{"formula": "tetragonal B5N4As", "sg": "I-4, no. 82", "case": "on the lattice of B5N4P", "xc": "RS-DDH", "calculated band gap Eg [eV]": 4.40}
{"formula": "tetragonal FeGe2", "sg": "I4/mcm, no. 140", "case": "-0.8% uniaxial strain along [001]", "xc": "TM", "calculated band gap Eg [eV]": 0.00, "observed": "unstrained FeGe2 (I4/mcm): band gap = 0 eV (metallic, no gap)"}
{"formula": "orthorhombic ZrGeO4", "sg": "Cmmm, no. 65", "xc": "DFT-PBEsol", "calculated band gap Eg [eV]": 1.34}
{"formula": "tetragonal AlPt2Mo4Nb", "sg": "P-4m2, no. 115", "xc": "HISS", "calculated band gap Eg [eV]": 0.00}